Crystal & Symmetry & System & measured & Theory & Remark & Volume [Å³ per atom] \\
\hline
wolframite-type gallium tantalate & - & +2.4% equibiaxial strain in (001) & - & B3LYP & - & 11 \\
ordered In0.5Ga0.5N & R-3m & -0.8% equibiaxial strain in (10-10) & - & LAK & - & 11 \\
Sn3TeSe5 & R3 & - & - & rev-vdW-DF2 & - & 28 \\
Ag3PdAuSn intermetallic & P1 & - & - & PET-OMat-S (machine-learned potential) & - & 18 \\
Mn3Rh intermetallic & Pm-3m & - & - & HSE12 & doubtful: a missing or small moment may come from starting with too little spin, or none & 11 \\
rhenium nitride (Re3N) & P-6m2 & - & - & r2SCAN+SOC & - & 12 \\
hafnium nitride (Hf3N) & P6_322 & - & - & r2SCAN meta-GGA & - & 17 \\
niobium zinc tin carbide (Nb4ZnSnC2) & P-6m2 & - & - & r2SCAN meta-GGA & - & 15 \\
Li3Lu2ScPt3Sn3 & Imm2 & - & - & HSE06 hybrid DFT & - & 18 \\
orthorhombic ruthenium diboride & - & - & volume 8.97 Å³/atom (diffraction) & rMS-RPBEl & - & 9 \\
tantalum chromium ruthenium nitride (Ta4CrRu3N4) & I4mm & - & - & DFT (PBEsol) & - & 12 \\
Cs2GeSeTe & P21/m & - & - & DFT (PBEsol) & - & 42 \\